Within r2SCAN meta-GGA, hexagonal Ba3WV2O9 in P63/mmc is found to have a maximum local spin moment of 1.710 μ_B.
monoclinic K2V4O9 in C2/m was studied in PBE+U, where its maximum local spin moment equals 1.100 μ_B.
orthorhombic BaFeSiO4 in Pnma was studied in r2SCAN meta-GGA, where its maximum local spin moment equals 3.640 μ_B.
Within PBE+U, BaMnSb2 in I4/mmm is found to have a maximum local spin moment of 4.366 μ_B. In experiments on it, the ordered moment is 3.95 μB (for Mn, at 4 K, by neutron diffraction, on a single crystal).
orthorhombic La11Co4Tl4In5 in Cmmm was studied in DFT (PBE), where its maximum local spin moment equals 0.000 μ_B.
tetragonal EuScNi4B4 in P4mm was studied in PBE+U, where its maximum local spin moment equals 6.670 μ_B.
orthorhombic WTi3O8 in Cmmm was studied in r2SCAN meta-GGA, where its maximum local spin moment equals 0.731 μ_B.
grattarolaite (Fe3PO7) in R3m (+2.4% biaxial strain in the (0001) plane) was studied in DFT-LDA (remark: not the ground state), where its maximum local spin moment equals 4.158 μ_B. In the lab, unstrained Fe3PO7 (rhombohedral, R3m) shows an ordered moment of 4.14 μB (for Fe, neutron powder diffraction).